Computed values

BaAuZnGe2 in I4mm by MACE-MPA-0 (machine-learned potential) => arithmetic mean of the Voigt and Reuss shear moduli 24.04 GPa, E_VRH 63.26 GPa, elastic constant C11 82.17 GPa, elastic constant C12 36.11 GPa, elastic constant C13 47.32 GPa, elastic constant C33 94.22 GPa
tetragonal CdZnPb2Sb4 in I-4 by r²SCAN+SOC (remark: doubtful: it includes the strain energy of another functional's geometry) => formation energy per atom 0.0 eV per atom
monoclinic Ba2MgCaSe4 in P2/m by M06-SX => calculated minimum direct energy gap 2.805 eV
ZrTiSi in I4/mmm, +2.4% biaxial strain in the (001) plane, other dimensions held by DFT-r2SCAN => minimum optical phonon frequency ω_min at the Γ point (imaginary modes negative) 133.4 cm⁻¹
triclinic W2NbMo in P-1 by DFT-HSE06 => DOS near EF (about ±0.4 eV) 0.335 states/eV per atom, excess enthalpy over a mechanical mixture of P21/m WMo and P21/m WNb -62.43 meV/atom
diamond-cubic Ge in Fd-3m by DFT-PBEsol => cell volume per atom 23 Å^3/atom [experiment: volume = 22.64 Å³/atom (298 K, diffraction)]
cubic Zr3Ga in Pm-3n by DFT-HSE06 => Poisson's ratio (Voigt–Reuss–Hill average) 0.267, aggregate compressional wave velocity VP 5.179 km/s, aggregate shear-wave velocity VS 2.920 km/s, elastic Debye temperature θD 351.7 K
monoclinic Ta2GeP in Pc by r²SCAN+SOC => cell volume per atom 17 Å^3/atom
rhombohedral Mg2HfTiO6 in R3 by MACE-MPA-0 (machine-learned potential) => bulk modulus K 150 GPa
MgMoRh2 in P4/mmm by PET-OMat-S (machine-learned potential) => arithmetic mean of the Voigt and Reuss shear moduli 84.24 GPa, E_VRH 215.5 GPa, elastic constant C11 306.6 GPa, elastic constant C12 78.02 GPa, elastic constant C13 126.3 GPa, elastic constant C33 200.7 GPa
tetragonal nickel disilicide (NiSi2) in I4/mcm by DFT-r2SCAN => basal-plane ρe-ph at 300 K 12.30 μΩ·cm, phonon-limited electrical resistivity ρc at 300 K 18.39 μΩ·cm, λ 0.332, conduction-electron mean free path at 300 K 11.10 nm [experiment: NiSi2 (Fm-3m): resistivity = 50 μΩ cm (approximate), resistivity = 50 μΩ cm]
trigonal Ga2AlP3 in P3m1 by DFT-r2SCAN => cell parameter a 3.859 angstrom, unit-cell edge length c 9.450 angstrom, density 3.533 g/cm3, nearest-neighbor distance averaged over all atoms 2.361 angstrom, distance from aluminum to the closest atom in its first coordination shell 2.362 angstrom, d_max from Al to its first coordination shell 2.366 angstrom
monoclinic SrCaLi2HfSe5 in Cm by rev-vdW-DF2 (remark: doubtful: it includes the strain energy of another functional's geometry) => formation energy per atom -1.6 eV per atom
chalcopyrite zinc germanium diarsenide by DFT-HSE06 => formation energy per atom -0.2 eV per atom [experiment: formation enthalpy = -73.2 kJ/mol, or -0.19 eV/atom]
tetragonal ZnSc2SnN4 in I-4 by DFT-r2SCAN => minimum optical phonon frequency ω_min at the Γ point (imaginary modes negative) 156.4 cm⁻¹
cubic CaLaCuGa in F-43m by HSEsol => elastic constant C44 35.70 GPa, Poisson's ratio (Voigt–Reuss–Hill average) 0.274, aggregate compressional wave velocity VP 4.056 km/s, aggregate shear-wave velocity VS 2.262 km/s, elastic Debye temperature θD 259.2 K
tetragonal Ta2WMo in P4mm by PET-MAD-S 1.6 (machine-learned potential) => cell volume per atom 17 Å^3/atom
cubic NiAlSb in F-43m by SG4 => minimum optical phonon frequency ω_min at the Γ point (imaginary modes negative) 209.1 cm⁻¹
2H-tungsten(IV) sulfide by PET-OMAD-S+D3(BJ) (machine-learned potential) => cell volume per atom 17 Å^3/atom [experiment: volume = 17.68 Å³/atom (diffraction)]
tetragonal ZrTiCuIn in P4mm by MACE-MPA-0 (machine-learned potential) (remark: without LO-TO splitting) => highest Γ-point phonon frequency 197 cm⁻¹
PdNiGe in P4/nmm by DFT-PBEsol => DOS near EF (about ±0.2 eV) 0.167 states/eV per atom, intraband plasma frequency ωp (isotropic average) 3.337 eV, unscreened plasma energy in the basal plane 3.393 eV, Drude plasma frequency for light polarized along c 3.224 eV, ⟨ρλ⟩ (orientational average) 27.65 10⁻¹⁶ Ω m², (ρλ)_ab 25.87 10⁻¹⁶ Ω m²
rhombohedral InSCl in R3m by rev-vdW-DF2 => minimum optical phonon frequency ω_min at the Γ point (imaginary modes negative) 34.12 cm⁻¹
tetragonal Zn3TiRh4 in P4/mmm, fixed Al3TiRh4 cell by DFT-PBEsol (remark: without LO-TO splitting) => highest Γ-point phonon frequency 270 cm⁻¹
orthorhombic WTiSi in Pmmn by SCAN => formation energy per atom -0.5 eV per atom